Computed values

* C38Nb18ScV18Zr (R-3, #148): r2SCAN V/N 10.2 Å3/atom
* B4BiLuO12Sc2 (P1, #1): HSE06 theoretical band-gap energy 5.40 eV
* BrNaSbYZr (I4/mmm, #139): r2SCAN formation energy from the elements -1.18 eV atom⁻¹
* AgAu3Pt2 (Cmcm, #63): r2SCAN+rVV10 incompressibility 190 GPa
* O32ScTi15 (Amm2, #38): r2SCAN+U formation energy from the elements -3.27 eV atom⁻¹
* Hf2Nb4Ge6Sb5Te (P4/nmm): r2SCAN elongation of the crystal's equilibrium form 1, Wulff shape flatness 19.34, largest {hkl} Wulff area fraction 91 %, sphericity (Wulff construction) 0.31
* H3NaO4Si (P-31c, #163): r2SCAN+rVV10 V/N 9.5 Å3/atom
* GeO12Ta4 (I-4, #82): DD-r2SCANH with spin-orbit coupling minimum direct energy gap less the fundamental gap with the dielectric-dependent hybrid DD-r²SCANH 0.14 eV
* MoN (molybdenum mononitride) (P63/mmc, #194): r2SCAN modulus of elasticity in shear 225 GPa, E 562 GPa; vs experiment: MoN (P63mc): shear modulus = 190 GPa (ultrasonic sound velocities)
* C18Ga3Li7 (P3m1, #156): r2SCAN+rVV10 formation energy from the elements -0.09 eV atom⁻¹
* Ti2GaN (P63/mmc), neutral Ga vacancy: r2SCAN with the RPA's correction gallium vacancy energy E_vac with the random-phase approximation (RPA) correction 2.94 eV
* Cr2GaGeC (P-6m2): LDA incompressibility 183 GPa
* KNbO5Si (P21/c, #14): r2SCAN ρ 3.80 g/cc, atomization energy per atom 6.10 eV atom⁻¹
* MoTaW2 (Fm-3m, #225): r2SCAN incompressibility 280 GPa
* RhTe6Zr2 (P-3m1, #164): r2SCAN incompressibility 26 GPa
* Cs2F4Mg (I4/mmm, #139): EOM-CCSD average optical absorption energy of the F center from EOM-CCSD 3.28 eV, EOM-CCSD energy of the lowest component of the F-centre absorption band 3.06 eV, F-band splitting from EOM-CCSD 0.33 eV
* Zn6BeAl10GeO24 (C2): r2SCAN theoretical direct band gap 3.24 eV
* TcBe3 (P63/mmc), (21-30) surface: r2SCAN surface energy γ 2.15 J m⁻²
* NiRhSb2 (Pnnm), (010) surface, slab: large: learned potential, on a structure that it relaxed and DFT didn't ΔE_C* (MLFF energy and relaxation, not DFT-relaxed) 3.94 eV, CH3 adsorption energy E_ads by machine-learned force field (MLFF-optimised geometry, not re-optimised with DFT) 0.70 eV, MLIP adsorption energy of C relative to that of CH3 (MLIP-relaxed structure, no DFT relaxation) 3.24 eV
* BaBe3O4 (P6322, #182): r2SCAN V/N 10.8 Å3/atom
* Cl4Co3Ge2O5 (Cm, #8): r2SCAN+U+rVV10 incompressibility 52 GPa
* Al3Ge2Pt6Si (P21, #4): PBEsol formation energy from the elements -0.78 eV atom⁻¹
* IrPr3Te4 (Cc, #9), (100) surface plane: r2SCAN+rVV10 surface energy γ 0.82 J m⁻²
* AgPb3Sc5 (P63/mcm, #193), (11-22) surface plane: r2SCAN surface energy γ 1.02 J m⁻²